| Crystal | Space group | System | observed | Functional | Result |
|---|---|---|---|---|---|
| Ba₂HfS₂Te₂ | I4/mmm, no. 139 | - | - | GGA-PBEsol | elastic stiffness constant C44 13.22 GPa; Voigt-Reuss-Hill Poisson ratio ν_VRH 0.284; polycrystalline longitudinal sound velocity 3.750 km s⁻¹; transverse wave speed cT in a polycrystalline solid 2.059 km s⁻¹; elastic Debye temperature θD 219.5 K |
| ordered Ga₀.₇₅Al₀.₂₅N | I4̄2m, no. 121 | -4.5% strain applied along the [001] axis | Ga0.75Al0.25N (alloy, P63mc): band gap = 3.95 eV (film, 106 nm, 300 K, spectroscopic ellipsometry) | HSE | calculated min. direct gap 3.595 eV |
| PbSb2O6-type CaSb2O6 | P-31m | - | - | rev-vdW-DF2 | directional harmonic mean hole mass ⟨1/mh*⟩⁻¹ 3.206 m₀ |
| AuCa₂P₂Pt | P6̄m2, no. 187 | +1.5% equibiaxial strain in (001) | - | r²SCAN | (001) out-of-plane strain -1.203 % |
| S₂Se₄V₃ | P3̄m1, no. 164 | at the lattice parameters of Sn₃S₂Se₄ | - | rVV10 | total magnetic moment per atom 0.38 μ_B/atom |
| CNbSnTi | P3̄m1, no. 164 | at the lattice parameters of TiNbGaC | - | GGA-PBEsol | electronic density of states near the Fermi level (within about 0.2 eV) 0.418 states/eV per atom |
| AuBa₂Pt | Amm2, no. 38 | - | - | GGA-PBEsol | formation energy per atom -0.69 eV per atom |
| Hf₅In | P4/mmm, no. 123 | - | - | rev-vdW-DF2 | electronic density of states near the Fermi level (within about 0.2 eV) 1.175 states/eV per atom |
| PdPt₅Ta₄ | Amm2, no. 38 | - | - | GGA-PBEsol | formation energy per atom -0.60 eV per atom |
| Ba₂MnO₆Ti | Fm3̄m, no. 225 | at the lattice parameters of Ba₂ZrMnO₆ | - | HISS | calculated VBM–CBM gap 2.37 eV |
| HfVGa | P4/nmm | - | - | PET-OMat-S (machine-learned potential) | atomic volume 17.0 Å³ per atom |
| Al₂Hf₆Ni | P6̄2m, no. 189 | - | - | HSE | calculated VBM–CBM gap 0.00 eV |